Simulation summary

Q: What does HSE06 give for KSbSe₂ (P-1) (remark: it relaxed far from the starting structure)?
A: The calculated band gap E_g is 1.88 eV.

Task: estimate the PBE0 result for rock-salt MnO (Fm-3m).
Answer: ω_max(Γ) with LO-TO splitting 545 cm^-1 and long-wavelength LO phonon frequency ω_LO 545 cm^-1
In the lab, MnO (Fm-3m) shows a zone-centre LO phonon of 550 cm⁻¹ (rocksalt, 298 K, IR reflectance).

Q: What does r²SCAN0 give for low-temperature GeS₂ (Fdd2)?
A: The enthalpy of formation is -0.43 eV per atom.
In the lab, GeS2 (P21/c) shows a formation enthalpy of -125 kJ/mol, or -0.431 eV per atom (at 298 K, by fluorine bomb calorimetry).

Q: What does r²SCAN+D4 give for Na₃Si₁₇ (Fd-3m)?
A: The unit-cell parameter a is 14.692 Å.
Experiment gives it a = 14.717 Å (single crystal, X-ray diffraction from).

Q: What does BEEF-vdW give for NbF₅ (C2/m)?
A: The unit-cell parameter a is 9.822 Å, the b-axis lattice constant is 14.688 Å, the c is 5.295 Å and the lattice parameter β is 94.58 °.
Measurements on it find a = 9.627, b = 14.456, c = 5.128 Å (293 K, powder XRD, on the paper's own axes).

Task: estimate the r²SCAN+D4 result for α-Cd₃P₂.
Answer: unit-cell parameter a 8.751 Å and c 12.283 Å
Measurements on Cd3P2 (P42/nmc) find a = 8.764 Å (tetragonal).

Task: estimate the PBE result for InCl₃ (C2/m).
Answer: mean atomic volume 32.1 Å3/atom

Q: What does r²SCAN with independent particles and HSE06's gap, where absorption reaches 1 per μm give for zinc-blende ZnSe (F-43m) (geometry: r2SCAN)?
A: The calculated optical gap is 2.44 eV.
Measurements on it find a band gap of 2.58 eV (298 K, direct).

Task: estimate the r²SCAN+rVV10 result for anatase TiO2 (I41/amd).
Answer: unit-cell parameter a 3.776 Å and c 9.529 Å
In experiments on it, a = 3.785, c = 9.513 Å (anatase, powder, diffraction database).

Task: estimate the vdW-DF3-opt2 result for Fe2As (P4/nmm).
Answer: sound velocity, longitudinal 5.05 km/s, transverse elastic wave velocity 2.22 km/s and Debye temperature 318 K
When Fe2As (P4/nmm) is measured, the Debye temperature is 296 K (polycrystal, calorimetric, low-temperature specific heat).

Q: What does r²SCAN0 give for alpha-AlH₃?
A: The calculated band gap E_g is 4.81 eV.
Measurements on it find an optical gap of 3.72 eV (powder, UV-vis diffuse reflectance absorption edge).

Task: estimate the LDA result for SrMn₂As₂ (P-3m1).
Answer: mean atomic volume 19.7 Å3/atom

Task: estimate the AM05 result for zinc-blende InSb (F-43m).
Answer: TO(Γ) frequency 171 cm^-1
As measured, InSb (F-43m) has a zone-centre TO phonon of 180 cm⁻¹ (zincblende).

Q: What does r²SCAN+rVV10 give for BaYb₂CuO₅ (Pnma) (remark: in its own antiferromagnetic order)?
A: The total magnetic moment per atom is 0.00 μ_B/atom.

Task: estimate the HSE06+D3 result for o-Fe₇C₃ (Pnma) (remark: perhaps far from converged in the k-mesh).
Answer: aggregate shear modulus 76.3 GPa, isotropic Young's modulus 201 GPa, ν (polycrystalline) 0.319, C11 287 GPa, C12 118 GPa and C13 106 GPa

Task: estimate the r²SCAN+rVV10 result for monoclinic ZrO₂ (P2₁/c).
Answer: bulk modulus B_0 170 GPa
In experiments on ZrO2 (P21/c), the bulk modulus is 210 GPa (ZrO2 type, 7-coordinated).